Computed values

Si3C (P-4m2) by PBEsol → near-Fermi-level density of states (DOS, window half-width ≈ 0.4 eV) 0.153 states/eV per atom
ordered Sc0.75Al0.25N (Pmmm) by MACE-MPA-0 (machine-learned potential) → K0 214 GPa
Bi2Te3 (R-3m), sheet, 2 layers by HSE06@PBE → calculated band-gap energy 0.8 eV [measured: Bi2Te3 (rhombohedral tetradymite, R-3m): band gap = 0.14 eV (film, 10 layers, 300 K, ARPES)]
ZrV2CN2 (P3m1), (11-20) surface, 9.1 Å film by r²SCAN → surface energy 2.2 J/m^2
orthorhombic nickel germanide, (010) surface plane, 3.5 Å thick film by PBE → near-Fermi-level density of states (DOS, window half-width ≈ 0.4 eV) 0.681 states/eV per atom
ordered Sn0.5Ge2.5N4 (F-43m), neutral Ge vacancy (V_Ge) (6-fold site), 28-site supercell, all Δμ = 0 relative to the elemental phases by PBE → ΔEf 7.4 eV
ordered Sn0.25Ge0.75 (Fmm2), substitutional Ga impurity at the Sn site (Ga_Sn), 1 of 8 replaced by r²SCAN → lattice parameter along the a axis 4.146 angstrom, cell parameter along the b axis 9.960 angstrom, lattice parameter c 10.40 angstrom, average distance from the impurity site to the 4 nearest atoms 2.480 angstrom, relative change in mean atomic volume -1.539 %
ordered Cd0.5Zn0.5Cl2 (C2/m), 2D sheet, 1 ML by PET-OMAD-S+D3(BJ) (machine-learned potential) → cleavage energy 0.3 J/m^2
MgInAlO4 (Imma), neutral In vacancy (V_In), 28-site supercell by PBEsol → calculated widest gap in the density of states around EF 2.693 eV, calculated HOMO-LUMO energy gap ΔEHL 0.000 eV
KNaH2SeS (Pm) by r²SCAN → mean shortest distance from Se to any other atom 1.468 angstrom
rock-salt lead(II) telluride (Fm-3m) by PBE → lattice parameter along the a axis 6.569 angstrom, ρ 7.846 g/cc, average nearest-neighbor distance ⟨dNN⟩ 3.284 angstrom, mean nearest-neighbour (NN) distance of lead for a coordination number of 6 3.284 angstrom [measured: a = 6.45 Å (286 K), density = 8.219 g/cm³ (NaCl-type)]
ZrGe2Si3N8 (C2/m) by HSE06@PBE → calculated band-gap energy 2.3 eV
Mn3Ge (Pm-3m), (111) surface plane, 4.1 Å thick film by PBE → calculated band-gap energy 0.0 eV [measured: bulk Mn3Ge (phase not stated): band gap = 0 eV (a metal, no gap)]
SnSb2Se2Te2 (R3m) by PET-OMat-S+D3(BJ) (machine-learned potential) (remark: without LO-TO splitting) → highest phonon wavenumber at q = 0 (without LO–TO splitting) 178 1/cm
MgCuZn2O4 (Pm) by LDA (remark: doubtful) → near-Fermi-level density of states (DOS, window half-width ≈ 0.4 eV) 0.397 states/eV per atom, spin polarisation near the Fermi level -40.21 %
InGa2AlS6 (Cm), 2D sheet, 2 ML by vdW-DF2 (remark: doubtful) → E_vac − E_VBM 6.4 eV